Calculated properties

With BEEF-vdW, we obtain for Sn9Ge3Si8 (C2) (uniaxial [001] strain of +2%, laterally clamped) a calculated E_gap of 0.00 eV.
Calculations on Fe4NiGa2 (R-3m) ((0001) in-plane biaxial strain of +1.5%, no out-of-plane cell relaxation) with MS-B86bl yield a N(E) within ~0.2 eV of EF of 0.528 states/eV per atom, a DOS spin polarization near EF of -7.96 % and a maximum atom-resolved spin moment of 2.407 μ_B.
Calculations on SrY2F8 (P4/mmm) with DFT-PBEsol yield a softest optical mode frequency at q = 0 (negative if unstable) of 82.56 cm-1.
Calculations on Mg2La3YO8 (Amm2) with DFT-r2SCAN yield a calculated direct band gap of 3.154 eV.
Calculations on YCuCoGe2 (I-4m2) with DFT-PBEsol yield a N(E) within ~0.2 eV of EF of 0.691 states/eV per atom, a DOS spin polarization near EF of -25.12 %, a maximum atom-resolved spin moment of 0.511 μ_B, a spin-orbit-induced magnetic anisotropy energy (positive for an easy axis) of 0.041 meV atom⁻¹, a magnetocrystalline anisotropy energy density (positive for an easy axis) of 0.417 MJ/m³ and an orbital contribution to the magnetic moment of the most magnetic element of 0.072 μ_B.
Calculations on MgHgPb2P4 (I-4) with DFT-PBEsol yield an elastic stiffness coefficient c44 of 31.99 GPa, a Poisson's ratio (Voigt–Reuss–Hill average) of 0.317, a longitudinal wave velocity of the polycrystalline aggregate of 3.792 km s⁻¹, a shear sound speed (polycrystalline) of 1.962 km s⁻¹ and a Debye characteristic temperature from elastic data of 219.7 K.
With DFT-PBEsol, we obtain for Co3Ni (Pmmn) a N(E) within ~0.2 eV of EF of 0.706 states/eV per atom, a DOS spin polarization near EF of -53.10 % and a maximum atom-resolved spin moment of 1.675 μ_B.
Calculations on YFe2Ge2 (I4/mmm) (+0.75% biaxial strain in the (001) plane) with DFT-r2SCAN (remark: doubtful: it relaxed to a cell whose proportions differ from the given one's by over 8%) yield a mean atomic volume of 16.9 A^3/atom.
Calculations on Ni2Pd8Ga (C2/m) with DFT-PBEsol yield a magnetization M of 0.25 Bohr magnetons per atom.
Calculations on Fe5Sn7 (I4mm) with DFT-PBEsol yield a formation enthalpy of -0.02 eV per atom.
Calculations on TiRh (P4/mmm) with PET-OMat-S (machine-learned potential) yield a mean atomic volume of 15.0 A^3/atom. When it is measured, the volume is 14.60 Å³/atom (diffraction).
Calculations on Pd2Cd (C2/m) with DFT-r2SCAN yield a mean atomic volume of 16.2 A^3/atom.
With BEEF-vdW, we obtain for Ba4CuAuBi2 (P4/mmm) a directional harmonic mean hole mass ⟨1/mh*⟩⁻¹ of 0.172 mₑ.
With DFT-HSE06, we obtain for Ca2Ag2Ni7Au (Pm) a formation enthalpy of 0.01 eV per atom.
With GFN1-xTB (tight binding), we obtain for GeSi13 (Cm) (ε_[010] = +1.6%, uniaxial) (remark: doubtful: the gap is so narrow that the bands may be inverted) a directional harmonic mean hole mass ⟨1/mh*⟩⁻¹ of 0.290 mₑ.
Calculations on RuAsSe (P21) with DFT-PBEsol yield a mean atomic volume of 17.4 A^3/atom.
With DFT-HSE06, we obtain for Ti2HfMoC4 (C2/m) (on the lattice of Ti2VMoC4) a calculated E_gap of 0.00 eV.
With DFT-r2SCAN, we obtain for YTiAu6 (Pmm2) a mean atomic volume of 18.3 A^3/atom.
With DFT-r2SCAN, we obtain for WNi2Zn3 (P4/mmm) a calculated E_gap of 0.00 eV.
With G0W0+BSE, we obtain for Ba2TiGeO6 (P4/mmm) an Eb^exc of the direct-exciton ground state of 0.585 eV, a reflectance at 589 nm of 15.31 % and a refractive index at a wavelength of 589 nm of 2.285.
Calculations on Pd3Te8 (R-3) (at 2 GPa) with MS0 yield a N(E) within ~0.4 eV of EF of 0.466 states/eV per atom.
With DFT-PBEsol, we obtain for Mg4Sn3GeAs8 (P1) a directional harmonic mean hole mass ⟨1/mh*⟩⁻¹ of 0.169 mₑ.
Calculations on Zr5Sb4 (P63/mcm) (-3% biaxial strain in the (11-20) plane) with DFT-r2SCAN (remark: doubtful) yield an elastic strain energy of 25.68 meV atom⁻¹.
With PET-MAD-S 1.6 (machine-learned potential), we obtain for MgCdSe2 (I-42d) a formation enthalpy of -1.12 eV per atom.